{"formula": "CsCl-type PdLi", "experiment": "volume = 13.19 Å³/atom (diffraction)", "xc": "SevenNet-0 (machine-learned potential)", "mean atomic volume [Å^3/atom]": 13.5}
{"formula": "Zn3Ga3Sb2AsS3", "sg": "Cm, No. 8", "xc": "PET-OMat-S (machine-learned potential)", "mean atomic volume [Å^3/atom]": 24.2}
{"formula": "LaY3", "sg": "P-6m2, No. 187", "xc": "HSE", "mean atomic volume [Å^3/atom]": 35.1}
{"formula": "L12 TiRh3", "case": "+3% uniaxial strain along [001]", "experiment": "unstrained TiRh3 (Pm-3m): volume = 13.96 Å³/atom (diffraction)", "xc": "GGA-PBEsol", "mean atomic volume [Å^3/atom]": 13.9}
{"formula": "BaIrPdO6", "sg": "P312, No. 149", "case": "-2.4% biaxial strain in the (0001) plane", "xc": "HSE", "mean atomic volume [Å^3/atom]": 14.6}
{"formula": "MnSeF", "sg": "P3m1, No. 156", "xc": "LDA", "mean atomic volume [Å^3/atom]": 15.9}
{"formula": "In3Ir2Ag", "sg": "P4/mmm, No. 123", "xc": "LDA", "mean atomic volume [Å^3/atom]": 17.2}
{"formula": "ordered GaTe0.25S0.75", "sg": "P3m1, No. 156", "case": "-2.25% biaxial strain in the (0001) plane", "xc": "PET-MAD-S 1.6+D3(BJ) (machine-learned potential)", "mean atomic volume [Å^3/atom]": 22.7}
{"formula": "L21 ZrRu2Sn", "xc": "GGA-PBEsol", "mean atomic volume [Å^3/atom]": 16.4}
{"formula": "BaZrAs2", "sg": "P6_3/mmc, No. 194", "xc": "MS-PBEl", "mean atomic volume [Å^3/atom]": 26.9}
{"formula": "BaLaPd2P2", "sg": "P-3m1, No. 164", "case": "at 3 GPa", "xc": "optB86b-vdW", "mean atomic volume [Å^3/atom]": 21.7}
{"formula": "MgLa3Y2", "sg": "P4/mmm, No. 123", "xc": "GGA-PBEsol", "mean atomic volume [Å^3/atom]": 31.9}
{"formula": "NbAu", "sg": "Pmma, No. 51", "xc": "LDA", "mean atomic volume [Å^3/atom]": 16.7}
{"formula": "BaSrCa2Ge2", "sg": "Pmn2_1, No. 31", "xc": "SevenNet-l3i5+D3(BJ) (machine-learned potential)", "mean atomic volume [Å^3/atom]": 31.1}
{"formula": "Mg2Co3Ga", "sg": "R-3m", "xc": "r2SCAN+rVV10", "mean atomic volume [Å^3/atom]": 13.8}
{"formula": "WMo3Se4Te4", "sg": "P3m1, No. 156", "xc": "r2SCAN+rVV10", "mean atomic volume [Å^3/atom]": 23.0}